{"formula": "ZnCd₃S₂Se₂", "sg": "#8", "xc": "LDA", "remark": "doubtful: it includes the strain energy of another functional's geometry", "formation energy [eV per atom]": -0.62}
{"formula": "MgSnSiGeN₄", "sg": "#8", "case": "(001) biaxial strain, ε_∥ = +2%, ε_⊥ = 0", "xc": "GGA-PBEsol", "energy relative to the unstrained cell [meV/atom]": 8.464, "mean in-plane stress, positive in tension [GPa]": 5.366}
{"formula": "Sc₂InN₃", "sg": "#139", "xc": "GGA-PBE", "formation energy [eV per atom]": -1.13}
{"formula": "AuAgB₂C₂", "sg": "#164", "case": "(0001)-plane biaxial strain: -3%", "xc": "rev-vdW-DF2", "lattice constant a [Å]": 2.674, "lattice constant c [Å]": 10.39, "density [g/cm³]": 9.050, "mean distance to the nearest neighbour [Å]": 1.920, "shortest distance from Au to its first shell of neighbours [Å]": 2.674, "longest distance from Au to its first shell of neighbours [Å]": 2.674}
{"formula": "AgAu₃MnBe₃", "sg": "#146", "xc": "GGA-PBE", "density of states within about 0.4 eV of the Fermi level [states/eV per atom]": 0.295, "largest spin moment on one atom [μB]": 3.624}
{"formula": "L12 Pt₃Lu", "sg": "#221", "case": "same cell size and shape as NdPt₃", "xc": "GGA-PBEsol", "mean distance to the nearest neighbour [Å]": 2.902, "mean distance from the Lu site to its 12 nearest neighbours [Å]": 2.902}
{"formula": "rutile (titanium(IV) oxide)", "case": "ε = +2% along [100], all other strain components zero", "xc": "GGA-PBEsol", "lowest optical phonon at the zone centre (negative if imaginary) [cm⁻¹]": -58.92, "mean electronic relative permittivity": 7.943, "long-wavelength refractive index (mean over directions)": 2.818, "lab value": "unstrained TiO2 (rutile, P42/mnm): electronic permittivity = 7, refractive index = 2.71 (pigment)"}
{"formula": "Al2AsSb", "sg": "P3m1", "xc": "GW (G0W0@PBE)", "theoretical band gap [eV]": 1.28}
{"formula": "CdZr₄GeC₂", "sg": "#187", "xc": "PET-MAD-S 1.6 (machine-learned potential)", "formation energy [eV per atom]": -0.81}
{"formula": "Ga₂EuS₂Se₂", "sg": "#6", "case": "(001)-plane biaxial strain: +3%", "xc": "GGA-PBE", "largest spin moment on one atom [μB]": 6.658, "energy relative to the unstrained cell [meV/atom]": 7.260, "mean in-plane stress, positive in tension [GPa]": 1.531}
{"formula": "24R-carborundum", "xc": "PET-OMAD-S+D3(BJ) (machine-learned potential)", "volume [Å³ per atom]": 10.2, "lab value": "volume = 10.37 Å³/atom (24-layer polytype, diffraction)"}
{"formula": "L10 PdMn", "xc": "MS2", "remark": "doubtful: it includes the strain energy of another functional's geometry", "formation energy [eV per atom]": -0.36}
{"formula": "SiGe", "sg": "#51", "case": "ε = -2.4% along [001], all other strain components zero", "xc": "GW (G0W0@PBE)", "theoretical smallest direct gap [eV]": 0.951}
{"formula": "HfAl₄MgN₆", "sg": "#8", "xc": "TPSS", "theoretical band gap [eV]": 3.70}
{"formula": "BaPbHf2O6", "sg": "Amm2", "xc": "SCAN", "theoretical band gap [eV]": 4.06}
{"formula": "4H-germanium", "xc": "GFN1-xTB (tight binding)", "elastic constant C44 [GPa]": 27.79}